DFT results

Within r2SCAN+rVV10, SrV4O10 (P-1) (remark: the magnetic order is undecided) is found to have a magnetic moment per atom of 0.1 μB per atom.
Within r2SCAN meta-GGA, Ni21Sb2P6 (Fm-3m) is found to have a magnetic moment per atom of 0.0 μB per atom.
Sc2Mn3Ir (C2/m) was studied in r2SCAN meta-GGA, where its magnetic moment per atom equals 0.4 μB per atom.
Within r2SCAN+rVV10, Cs4SeCl2 (I41/amd) is found to have a magnetic moment per atom of 0.0 μB per atom.
CuZn8Al15O32 (R-3m) was studied in r2SCANh (remark: the magnetic order is undecided), where its magnetic moment per atom equals 0.0 μB per atom.
Within r2SCAN meta-GGA, Y2Co7 (R-3m) is found to have a magnetic moment per atom of 1.1 μB per atom. As measured, Y2Co7 (phase not stated) has a saturation moment per atom of 0.822 μB.
NbGaSi (Fdd2) was studied in r2SCAN meta-GGA, where its magnetic moment per atom equals 0.0 μB per atom.
Within r2SCAN meta-GGA, BaZnAs2O7 (P2_1/c) is found to have a magnetic moment per atom of 0.0 μB per atom.
Within r2SCAN meta-GGA, Ag4SnSe5 (P1) is found to have a magnetic moment per atom of 0.0 μB per atom.
Within r2SCAN meta-GGA, Mn7InN2 (Fm-3m) (remark: the magnetic order is undecided) is found to have a magnetic moment per atom of 0.0 μB per atom.
Within r2SCAN meta-GGA, LiB (lithium monoboride) (P6_3/mmc) is found to have a magnetic moment per atom of 0.0 μB per atom.
SrCu2GeSe4 (Ama2) was studied in r2SCAN+rVV10, where its magnetic moment per atom equals 0.0 μB per atom.
Within r2SCAN+rVV10, Y5NiS4 (C2/m) is found to have a magnetic moment per atom of 0.0 μB per atom.
Within HSEsol, Cu8CdBe15Ga8Te32 (P-4) is found to have a magnetic moment per atom of 0.0 μB per atom.
Within HSE06 hybrid DFT, Ba2ErBiO6 (C2/m) (remark: 4f moments left out) is found to have a magnetic moment per atom of 0.0 μB per atom.
Mn2NbS6 (C2/m) was studied in r2SCAN meta-GGA (remark: the magnetic order is undecided), where its magnetic moment per atom equals 0.0 μB per atom.
Within r2SCAN+U, Cu16In7VO32 (C2) is found to have a magnetic moment per atom of 0.0 μB per atom.
Pb5Zr5O14 (P1) was studied in r2SCAN+U+rVV10, where its magnetic moment per atom equals 0.0 μB per atom.
Within r2SCAN meta-GGA, LaCo2Ge2 (I4/mmm) is found to have a magnetic moment per atom of 0.0 μB per atom.
Within r2SCAN+rVV10, Ba3ZrO5 (I4/mcm) is found to have a magnetic moment per atom of 0.0 μB per atom.
Within r2SCAN+rVV10, Tl2Mg3Cl8 (C2/m) is found to have a magnetic moment per atom of 0.0 μB per atom.
Within r2SCAN meta-GGA, VFe (Fd-3m) is found to have a magnetic moment per atom of 0.5 μB per atom. In experiments on VFe (Pm-3m), the saturation moment per atom is 0.41 μB (saturation magnetisation).
Zn3As2 (zinc arsenide) (P4_2/nmc) was studied in r2SCAN+rVV10, where its magnetic moment per atom equals 0.0 μB per atom.
Within HSE06 hybrid DFT, ZrW2O8 (zirconium tungstate) (C2/c) is found to have a magnetic moment per atom of 0.0 μB per atom.
NiGeTeO6 (P-31c) was studied in r2SCAN+U+rVV10, where its magnetic moment per atom equals 0.0 μB per atom.
SmRh3B (Pm-3m) was studied in r2SCAN meta-GGA (remark: 4f moments left out; the magnetic order is undecided), where its magnetic moment per atom equals 0.1 μB per atom.
Within r2SCAN meta-GGA, CuMg2GaSe4 (I-42m) is found to have a magnetic moment per atom of 0.0 μB per atom.
Within r2SCAN meta-GGA, HgAu2SiSe2S2 (C2) is found to have a magnetic moment per atom of 0.0 μB per atom.
BaHgO2 (R-3m) was studied in r2SCAN meta-GGA, where its magnetic moment per atom equals 0.0 μB per atom.
Within r2SCAN meta-GGA, MgBeSi2As4 (I-4) is found to have a magnetic moment per atom of 0.0 μB per atom.
Ca15Bi32ZnO64 (C2/m) was studied in r2SCAN meta-GGA, where its magnetic moment per atom equals 0.0 μB per atom.
antifluorite Mg2Ge (Fm-3m) was studied in r2SCAN+rVV10, where its magnetic moment per atom equals 0.0 μB per atom.